Experiment gives Tl (P63/mmc) a longitudinal speed of sound of 1630 m/s (hcp), a transverse speed of sound of 480 m/s, or 0.48 km/s and a Debye temperature of 96 K (hexagonal).
Q: What does PBE+D3 give for Tl (space group P63/mmc)?
A: The P-wave velocity is 1.94 km s⁻¹, the transverse elastic wave velocity is 0.816 km s⁻¹ and the θ_Debye is 87.3 K.

Experiment gives YNiC2 (Cm) a Debye temperature of 582 K (calorimetric, relaxation calorimetry).
Task: estimate the rVV10 result for YNiC2 (space group Amm2).
Answer: P-wave velocity 6.90 km s⁻¹, transverse elastic wave velocity 4.00 km s⁻¹ and θ_Debye 565 K

As measured, CeB6 (Pm-3m) has a Debye temperature of 390 K.
Q: What does revPBE+D3 give for CeB6 (space group Pm-3m)?
A: The P-wave velocity is 8.23 km s⁻¹, the transverse elastic wave velocity is 4.97 km s⁻¹ and the θ_Debye is 738 K.

When Os4LaSb12 (Im-3) is measured, the Debye temperature is 270 K (single crystal, calorimetric, relaxation calorimetry).
Task: estimate the DFT-LDA result for filled skutterudite Os4LaSb12.
Answer: P-wave velocity 4.47 km s⁻¹, transverse elastic wave velocity 2.46 km s⁻¹ and θ_Debye 284 K

Experiment gives B4C (R-3m) a longitudinal speed of sound of 14500 m/s (ceramic, sintered), a transverse speed of sound of 8.7 km/s (ceramic) and a Debye temperature of 1480 K (polycrystal, from elastic constants, ultrasonic pulse-echo overlap).
Q: What does AM05 give for rhombohedral tetraboron carbide?
A: The P-wave velocity is 13.6 km s⁻¹, the transverse elastic wave velocity is 8.28 km s⁻¹ and the θ_Debye is 1396 K.

Experimentally, CrSb2 (Pnnm) has a Debye temperature of 291.1 K (single crystal, calorimetric, T^3 fit of low-temperature heat capacity).
Q: What does DFT (PBEsol) give for marcasite-type chromium diantimonide?
A: The P-wave velocity is 4.51 km s⁻¹, the transverse elastic wave velocity is 2.63 km s⁻¹ and the θ_Debye is 308 K.

When TiN (Fm-3m) is measured, the longitudinal speed of sound is 9.4 km/s (Brillouin scattering), the transverse speed of sound is 5.72 km/s (Brillouin scattering) and the Debye temperature is 636 K (B1, calorimetric, computed per mole of metal atoms only, low-temperature specific heat).
Task: estimate the revPBE result for titanium(III) nitride.
Answer: P-wave velocity 9.80 km s⁻¹, transverse elastic wave velocity 5.84 km s⁻¹ and θ_Debye 901 K

When ZnSb (Pbca) is measured, the longitudinal speed of sound is 3.91 km/s (at room temperature, from ultrasonic elastic constants), the transverse speed of sound is 2.25 km/s (at room temperature, from ultrasonic elastic constants) and the Debye temperature is 225 K (orthorhombic, 80 K).
Q: What does r2SCAN meta-GGA give for orthorhombic zinc monoantimonide?
A: The P-wave velocity is 4.01 km s⁻¹, the transverse elastic wave velocity is 2.35 km s⁻¹ and the θ_Debye is 266 K.

Task: estimate the DFT-LDA result for Fe4CaSb12 skutterudite.
Answer: P-wave velocity 4.69 km s⁻¹, transverse elastic wave velocity 2.62 km s⁻¹ and θ_Debye 309 K

In experiments on Ti2CS (P63/mmc), the longitudinal speed of sound is 8180 m/s (polycrystal), the transverse speed of sound is 5248 m/s (polycrystal) and the Debye temperature is 611 K (211 MAX phase, calorimetric).
Task: estimate the SCAN result for Ti2CS (space group #194).
Answer: P-wave velocity 9.04 km s⁻¹, transverse elastic wave velocity 5.53 km s⁻¹ and θ_Debye 784 K

In the lab, V2AlC (P63/mmc) shows a longitudinal speed of sound of 7.989 km/s (polycrystal, ultrasonic speeds of sound), a transverse speed of sound of 4913 m/s, or 4.913 km/s (211 MAX phase) and a Debye temperature of 681 K (211 MAX phase, calorimetric).
Q: What does vdW-DF-cx give for 211 MAX phase vanadium aluminium carbide?
A: The P-wave velocity is 8.58 km s⁻¹, the transverse elastic wave velocity is 5.27 km s⁻¹ and the θ_Debye is 761 K.

Experimentally, Sr (Fm-3m) has a longitudinal speed of sound of 2780 m/s (α (Cu type, fcc)), a transverse speed of sound of 1530 m/s (fcc, 298 K) and a Debye temperature of 148 K (calorimetric, low temperature).
Q: What does revTPSS give for alpha-strontium?
A: The P-wave velocity is 2.71 km s⁻¹, the transverse elastic wave velocity is 1.54 km s⁻¹ and the θ_Debye is 128 K.

Task: estimate the RPBE result for calcium magnesium silicide (space group #62).
Answer: P-wave velocity 6.74 km s⁻¹, transverse elastic wave velocity 4.20 km s⁻¹ and θ_Debye 479 K

Task: estimate the r2SCAN+D4 result for Au2LaGe2 (space group #139).
Answer: P-wave velocity 3.78 km s⁻¹, transverse elastic wave velocity 1.89 km s⁻¹ and θ_Debye 229 K

Task: estimate the OFR2 result for 1T-HfTe2 (space group P-3m1).
Answer: P-wave velocity 2.47 km s⁻¹, transverse elastic wave velocity 1.53 km s⁻¹ and θ_Debye 153 K

As measured, Mg2Ge (Fm-3m) has a Debye temperature of 492 K (single crystal, from elastic constants).
Q: What does rev-vdW-DF2 give for antifluorite dimagnesium germanide?
A: The P-wave velocity is 5.96 km s⁻¹, the transverse elastic wave velocity is 3.77 km s⁻¹ and the θ_Debye is 443 K.